(NH4)2Cu3(PO3F)4 (P21/c): calculated and measured properties

Volume: calculated: r2SCAN+U+rVV10 9.98 Å³/atom; r2SCAN+rVV10 9.98 Å³/atom | expt.: 10.22 Å³/atom (120 K, diffraction)